DFT results

Q: What does HSE06@PBE give for ordered CdTe₀.₇₅Se₀.₂₅ (space group P-43m, no. 215)?
A: The theoretical E_g^dir is 1.326 eV.

Q: What does HSE give for ordered Sn₀.₅Si₀.₅Se₂ (space group C2, no. 5)?
A: The theoretical E_g^dir is 1.878 eV.

Task: estimate the HSE result for Cs₄SnGeCl₁₂ (space group R-3m, no. 166).
Answer: theoretical E_g^dir 3.708 eV

Q: What does PBE0@PBE give for Ga₂AlAs₃ (space group P3m1, no. 156) ((0001) biaxial strain, ε_∥ = -2.25%, ε_⊥ = 0)?
A: The theoretical E_g^dir is 2.531 eV.

Task: estimate the HSE06@PBE result for Pb2InTaO6 (space group P4/mmm).
Answer: theoretical E_g^dir 3.639 eV

Q: What does HSE06@PBE give for KLaSiS₄ (space group P2₁/m, no. 11) ((001) in-plane biaxial strain of +1.2%)?
A: The theoretical E_g^dir is 3.968 eV.

Task: estimate the GGA-PBE result for naquite (FeSi) (remark: doubtful: the gap is so narrow that the bands may be crossed or inverted).
Answer: theoretical E_g^dir 0.164 eV
In the lab, FeSi (P213) shows a smallest direct gap of 0.07 eV (cubic FeSi (B20), single crystal, 7 K, spectroscopic ellipsometry).

Q: What does HSE06@PBE give for ordered In₀.₅Ga₀.₅P (space group P3m1, no. 156)?
A: The theoretical E_g^dir is 1.403 eV.
Experiment gives In0.5Ga0.5P (alloy, F-43m) a band gap of 1.9 eV (298 K, direct, random alloy (disordered Ga/In)).

Q: What does GGA-PBE give for RbAu3S2 (space group C2/m)?
A: The theoretical E_g^dir is 1.378 eV.

Q: What does HSE06@PBE give for orthorhombic tridymite (SiO₂) (space group C222₁, no. 20) (uniaxial [010] strain of +1.5%)?
A: The theoretical E_g^dir is 7.388 eV.
As measured, unstrained SiO2 (P42/mnm) has an optical gap of 8.75 eV (single crystal, 290 K, optical absorption threshold).

Q: What does HSE06@PBE give for YNbO₄ (space group P2₁, no. 4) ((001) in-plane biaxial strain of -2%)?
A: The theoretical E_g^dir is 4.939 eV.
In experiments on unstrained YNbO4 (C2/c), the band gap is 4.1 eV (powder, absorption edge and luminescence excitation).

Task: estimate the GGA-PBEsol result for Ba₂SnTiO₆ (space group Amm2, no. 38).
Answer: theoretical E_g^dir 2.288 eV

Task: estimate the revPBE result for Hf₂ZrS₆ (space group C2/m, no. 12) ((001) biaxial strain, ε_∥ = -4.5%, ε_⊥ = 0).
Answer: theoretical E_g^dir 0.429 eV

Q: What does DFT-LDA give for Zn₂GaAl₃O₈ (space group Cm, no. 8) ((100) biaxial strain, ε_∥ = +2.4%, ε_⊥ = 0)?
A: The theoretical E_g^dir is 2.267 eV.

Q: What does PBE0 give for ordered AlP₀.₅As₀.₅ (space group Cm, no. 8)?
A: The theoretical E_g^dir is 3.134 eV.

Task: estimate the r2SCAN+rVV10 result for LaPbPI₂ (space group P-6m2, no. 187) (remark: doubtful: the gap is so narrow that the bands may be crossed or inverted).
Answer: theoretical E_g^dir 0.154 eV

Q: What does GGA-PBEsol give for Sr₂AlNbO₆ (space group P4/mmm, no. 123) ((100) in-plane biaxial strain of -1%)?
A: The theoretical E_g^dir is 1.038 eV.

Q: What does r2SCAN+SOC give for CuAu-ordered GaSb₀.₅As₀.₅ (space group P-4m2, no. 115) (remark: doubtful: the gap is so narrow that the bands may be crossed or inverted)?
A: The theoretical E_g^dir is 0.059 eV.
Measurements on GaSb0.5As0.5 (alloy, F-43m) find a band gap of 0.81 eV.

Task: estimate the HSE result for ordered Cd₀.₅Zn₀.₅Te (space group P3m1, no. 156).
Answer: theoretical E_g^dir 1.457 eV

Task: estimate the PBE0 result for BaCaTi₂O₆ (space group Fm-3m, no. 225) ((111) in-plane biaxial strain of +0.75%).
Answer: theoretical E_g^dir 3.915 eV

Q: What does HSE06@PBE give for Mg₅ZnO₆ (space group Cmmm, no. 65) ((001) in-plane biaxial strain of +1%)?
A: The theoretical E_g^dir is 5.456 eV.

Q: What does B3PW91 give for cubic CsSnI3 (space group Pm-3m)?
A: The theoretical E_g^dir is 1.135 eV.

Task: estimate the GGA-PBEsol result for Cu2PbZrS4 (space group Pm).
Answer: theoretical E_g^dir 0.449 eV

Task: estimate the GGA-PBE result for Pd3Nb2Se8 (space group Pbam).
Answer: theoretical E_g^dir 0.565 eV